{"compound": "HgZnS2(11-20)", "space_group": "#156", "system": "5.9 Å film", "method": "DFT (PBE)", "remark": "doubtful: it includes the strain energy of another functional's geometry", "surface energy σ [J m-2]": 0.20}
{"compound": "iron diindium tetrasulfide", "space_group": "#141", "system": "Ag-for-Fe substitution, 1 in 4", "method": "DFT (PBE)", "cell length a [angstrom]": 7.594, "cell length c [angstrom]": 10.74, "⟨dNN⟩ (dopant site, 4-fold coordination) [angstrom]": 2.517, "change in cell volume per atom [%]": 1.993}
{"compound": "Co2AgPd", "space_group": "#10", "method": "DFT (PBE)", "electronic density of states near the Fermi level (within about 0.4 eV) [states/eV per atom]": 1.157, "spin polarization P close to the Fermi level [%]": -75.79, "maximum spin magnetic moment on a single atom [μ_B]": 1.888}
{"compound": "In2BrI", "space_group": "#38", "system": "two-dimensional (2D) nanosheet, 2 layers", "method": "rev-vdW-DF2", "remark": "doubtful", "hole effective mass (harmonic mean over directions) [m_e]": 0.329}
{"compound": "LiInAsCl", "space_group": "R3m", "system": "(11-20) surface, 4.2 Å film", "method": "DFT (PBEsol)", "ionization potential [eV]": 5.39}
{"compound": "PtGe2", "space_group": "Pnnm", "system": "(010) surface, 9.3 Å film", "method": "DFT (PBEsol)", "surface energy σ [J m-2]": 1.33}
{"compound": "GaAl11", "space_group": "#38", "system": "neutral Ga-on-Al antisite (site 8 of 8), 36-atom cell", "method": "DFT-LDA", "electronic density of states near the Fermi level (within about 0.4 eV) [states/eV per atom]": 0.381}
{"compound": "Na3LiH4", "space_group": "#221", "method": "DFT (PBEsol)", "transverse sound velocity vt of the polycrystalline aggregate [km s⁻¹]": 4.205, "elastic Debye temperature θD [K]": 594.8}
{"compound": "Ga2CS", "space_group": "R3m", "system": "neutral H interstitial, 28-atom cell, from the pure elements", "method": "DFT (PBEsol)", "defect formation energy [eV]": 0.67}
{"compound": "Zr3VO8(001)", "space_group": "#71", "system": "3.4 Å film", "method": "DFT (PBE)", "remark": "doubtful", "net magnetization [μ_B/atom]": 0.08}
{"compound": "Si3C", "space_group": "#156", "system": "neutral native C interstitial, 36-atom cell", "method": "DFT (PBEsol)", "remark": "doubtful: a reported test of magnetic order or of stability may not show what is said of it", "greatest distance moved by any host atom [angstrom]": 1.094}
{"compound": "selenium monosulfide(001)", "space_group": "#123", "system": "16.5 Å film", "method": "WC", "electronic density of states near the Fermi level (within about 0.2 eV) [states/eV per atom]": 0.453}
{"compound": "trigonal tellurium(0001)", "space_group": "#152", "system": "21.8 Å film", "method": "SevenNet-0+D3(BJ) (machine-learned potential)", "remark": "doubtful", "surface energy σ [J m-2]": 0.37}
{"compound": "CoNiSi4", "space_group": "#166", "system": "neutral Co vacancy defect, 24-atom cell, from the pure elements", "method": "PET-OMat-S (machine-learned potential)", "defect formation energy [eV]": 2.97}
{"compound": "LaSbTe", "space_group": "#129", "method": "PET-OMAD-S (machine-learned potential)", "volume per atom [Å^3/atom]": 31.0}
{"compound": "HfThSi2O8", "space_group": "I-4m2", "system": "(100) surface, 3.4 Å film", "method": "HSE06 hybrid DFT", "ionization potential [eV]": 8.02}
{"compound": "K2Bi2SnS6", "space_group": "#162", "method": "DFT-LDA", "E_form [eV atom⁻¹]": -0.77}
{"compound": "cubic indium monophosphide", "space_group": "#216", "method": "r2SCAN meta-GGA", "polycrystalline longitudinal sound velocity [km s⁻¹]": 4.952, "transverse sound velocity vt of the polycrystalline aggregate [km s⁻¹]": 2.727, "elastic Debye temperature θD [K]": 306.6, "measured": "longitudinal speed of sound = 4.99 km/s, transverse speed of sound = 3.1 km/s (zincblende, 300 K), Debye temperature = 420 K (zincblende, 273 K, calorimetric)"}
{"compound": "CdZn5O6", "space_group": "#156", "system": "S-for-O substitution (site 4 of 6), 1 in 24", "method": "DFT-LDA", "remark": "doubtful: it includes the strain energy of another functional's geometry", "energy of substitution [eV]": 2.09}
{"compound": "SnMgTiTe4", "system": "two-dimensional (2D) nanosheet", "method": "r2SCAN meta-GGA", "electronic density of states near the Fermi level (within about 0.4 eV) [states/eV per atom]": 0.445, "spin polarization P close to the Fermi level [%]": 51.06, "maximum spin magnetic moment on a single atom [μ_B]": 0.571}
{"compound": "Hg2Zn2Se2TeS", "space_group": "#160", "method": "Stillinger-Weber (force field)", "c44 [GPa]": 22.18, "maximum phonon frequency at Γ (simulation cell) [cm-1]": 404.2, "Poisson's ratio (Voigt–Reuss–Hill average)": 0.332, "polycrystalline longitudinal sound velocity [km s⁻¹]": 3.845, "transverse sound velocity vt of the polycrystalline aggregate [km s⁻¹]": 1.928, "elastic Debye temperature θD [K]": 217.6}
{"compound": "TiTaGe2Si2", "space_group": "C2", "system": "(100) surface, 4.3 Å film", "method": "DFT (PBEsol)", "electronic density of states near the Fermi level (within about 0.2 eV) [states/eV per atom]": 0.425}
{"compound": "PdAuSn8(010)", "space_group": "#21", "system": "11.5 Å film", "method": "DFT (PBEsol)", "surface energy σ [J m-2]": 0.46}
{"compound": "Co2FeAl", "space_group": "Fm-3m", "system": "(110) surface, 4.0 Å film", "method": "DFT (PBEsol)", "vacuum work function [eV]": 4.81}
{"compound": "GaAl4As5(010)", "space_group": "#8", "system": "6.0 Å film", "method": "DFT (PBE)", "remark": "doubtful: it includes the strain energy of another functional's geometry", "surface energy σ [J m-2]": 0.73}
{"compound": "CuPt-ordered In2AsSb", "space_group": "R3m", "method": "DFT (PBEsol)", "E_form [eV atom⁻¹]": -0.11}
{"compound": "bcc molybdenum(110)", "system": "15.5 Å film", "method": "r2SCAN meta-GGA", "mean distance to the closest neighbouring atom [angstrom]": 2.681, "slab thickness between the outermost nuclei [angstrom]": 13.19, "shortest interatomic distance [angstrom]": 2.646}
{"compound": "AlGaNAs", "space_group": "Pmm2", "method": "DFT (PBEsol)", "remark": "doubtful", "electronic density of states near the Fermi level (within about 0.4 eV) [states/eV per atom]": 0.151}
{"compound": "Ta3Ga2(100)", "space_group": "#127", "system": "6.9 Å film", "method": "PET-MAD-S 1.6 (machine-learned potential)", "surface energy σ [J m-2]": 2.94}
{"compound": "Ca2CuO2Cl2", "space_group": "I4/mmm", "system": "(100) surface, 9.5 Å film", "method": "AM05", "remark": "doubtful: it includes the strain energy of another functional's geometry", "surface energy σ [J m-2]": 0.85}
{"compound": "tantalum tetratelluride", "space_group": "#124", "method": "PET-OMAD-S (machine-learned potential)", "volume per atom [Å^3/atom]": 28.8, "measured": "TaTe4 (P4cc): volume = 28.89 Å³/atom (diffraction)"}
{"compound": "B1 hafnium(III) nitride", "method": "DFT (PBE)", "electronic density of states near the Fermi level (within about 0.2 eV) [states/eV per atom]": 0.313, "average vF [10⁵ m/s]": 10.66}